DFT results

| Compound | Symmetry | Case | Method | Remark | Result | experimental value |
|---|---|---|---|---|---|---|
| AlBN₂ | R3m | P = 3 GPa | DFT (PBEsol) | - | lowest zone-center optical phonon frequency (negative if imaginary) 300.5 cm⁻¹; lattice thermal conductivity (κxx + κyy + κzz)/3 at room temperature 39.10 W m-1 K-1; lattice thermal conductivity perpendicular to the c axis at room temperature 35.77 W m-1 K-1; average lattice thermal conductivity of the isotopically pure crystal at room temperature 39.66 W m-1 K-1 | - |
| rubidium aluminum selenide RbAlSe₂ | R3̄m | - | LC-ωPBE | - | theoretical minimum direct energy gap 7.657 eV | - |
| Zr-In-Zn compound ZrInZn₂ | P4/mmm | - | DFT (r2SCAN) | - | E_form -0.4 eV per atom | - |
| NaIF2 | P63/mmc | - | hybrid DFT (HSE06) | - | theoretical minimum direct energy gap 1.860 eV | - |
| Sr-Pd-Ag compound SrPd₄Ag | F4̄3m | - | DFT (r2SCAN) | - | λ 0.295; electronic mean free path at room temperature 6.514 nm | - |
| Rh-Cu compound Rh₂Cu₃ | I4/mmm | - | SOGGA | - | DOS near EF (about ±0.2 eV) 1.246 states/eV per atom; electron spin polarization in an energy window around EF -12.99 %; highest spin moment of any atom 0.328 μ_B | - |
| ZnTe | F-43m | at 6 GPa | DFT (PBEsol) | - | volume 25 Å3/atom | ZnTe (F-43m) at ambient pressure: volume 28.22 Å³/atom (diffraction) |
| rubidium osmium fluoride RbOsF₆ | R3̄m | - | DFT-LDA | - | hole effective mass (harmonic mean over directions) 6.281 m₀; highest spin moment of any atom 2.018 μ_B | - |
| InAlS3 | R32 | - | DFT (PBEsol) | - | lowest zone-center optical phonon frequency (negative if imaginary) 86.77 cm⁻¹ | - |
| hafnium zirconium titanium selenide HfZrTiSe₆ | P312 | - | r2SCAN+D3(BJ) | - | cell length a 6.407 angstrom; lattice constant c 6.137 angstrom; mass density 6.023 g cm⁻³; mean nearest-neighbour distance 2.598 angstrom; shortest bond length from Ti to its first coordination sphere 2.579 angstrom; d_max from Ti to its first coordination shell 2.579 angstrom | - |
| indium gallium phosphide InGa₆P₇ | R3m | - | DFT (r2SCAN) | - | E_form -0.5 eV per atom | - |
| Nb-W-Mo compound NbWMo₄ | Cmm2 | - | DFT (PBEsol) | - | lowest zone-center optical phonon frequency (negative if imaginary) 68.65 cm⁻¹ | - |
| In₅N₂P₂As | R3m | - | vdW-DF3-opt1 | - | volume 22 Å3/atom | - |
| beryllium cadmium telluride Be₄CdTe₅ | I4̄m2 | - | hybrid DFT (HSE06) | - | cell length a 4.075 angstrom; lattice constant c 29.64 angstrom; mass density 5.309 g cm⁻³; mean nearest-neighbour distance 2.488 angstrom; shortest bond length from Be to its first coordination sphere 2.446 angstrom; d_max from Be to its first coordination shell 2.466 angstrom | - |
| Cr-Re-Fe-Al compound CrReFeAl | Pmmm | - | optB88-vdW | - | DOS near EF (about ±0.4 eV) 0.961 states/eV per atom | - |
| ordered Mg₀.₅Zn₀.₅S₀.₇₅Se₀.₂₅ | Pm | uniaxially strained by +1.6% along [010], zero transverse strain | GLLB-SC | - | theoretical minimum direct energy gap 3.953 eV | - |
| wurtzite BAs | P63mc | -0.5% biaxial strain in the (10-10) plane | DFT (r2SCAN) | - | lowest zone-center optical phonon frequency (negative if imaginary) 138.2 cm⁻¹; lattice thermal conductivity (κxx + κyy + κzz)/3 at room temperature 1076 W m-1 K-1; lattice thermal conductivity perpendicular to the c axis at room temperature 1160 W m-1 K-1; lattice contribution to the c-axis thermal conductivity at room temperature 908.9 W m-1 K-1; average lattice thermal conductivity of the isotopically pure crystal at room temperature 1241 W m-1 K-1 | unstrained BAs (F-43m): thermal conductivity 1320 W/(m K) (295 K), thermal conductivity 1160 W/(m K) (295 K, time-domain thermoreflectance); unstrained BAs (zincblende, F-43m): thermal conductivity 11.4 W/(cm K) |
| cobalt germanide CoGe₂ | Pnnm | - | BLYP | doubtful: it includes the strain energy of another functional's geometry | E_form 0.1 eV per atom | - |
| Sc₄BiSb₃S₄ | I4mm | - | PET-OMat-S (machine-learned potential) | without LO-TO splitting | highest optical phonon frequency at Γ 292 cm⁻¹ | - |
| Fr2NaGaF6 | Fm-3m | on the lattice of Fr2NaInF6 | DFT (r2SCAN) | - | lowest zone-center optical phonon frequency (negative if imaginary) 58.71 cm⁻¹ | - |
| ordered AgGa₀.₅Al₀.₅O₂ | P6̄m2 | - | PET-OMAD-S+D3(BJ) (machine-learned potential) | - | lowest zone-center optical phonon frequency (negative if imaginary) 19.07 cm⁻¹; lattice thermal conductivity (κxx + κyy + κzz)/3 at room temperature 27.25 W m-1 K-1; lattice thermal conductivity perpendicular to the c axis at room temperature 30.01 W m-1 K-1; lattice contribution to the c-axis thermal conductivity at room temperature 21.72 W m-1 K-1; average lattice thermal conductivity of the isotopically pure crystal at room temperature 27.61 W m-1 K-1 | - |
| Ir-Ag-Cu compound IrAgCu₃ | Cm | +1.2% (001) biaxial strain | r2SCAN+rVV10 | - | theoretical band gap 0.0 eV | - |
| Ag-Al compound Ag₄Al | C2/m | - | DFT (PBEsol) | - | longitudinal wave velocity of the polycrystalline aggregate 4.051 km/s; vt (polycrystal) 1.657 km/s; Debye temperature from elastic wave velocities 220.2 K | - |
| half-Heusler MgCuSb | F4̄3m | - | DFT-LDA | - | E_form -0.3 eV per atom | - |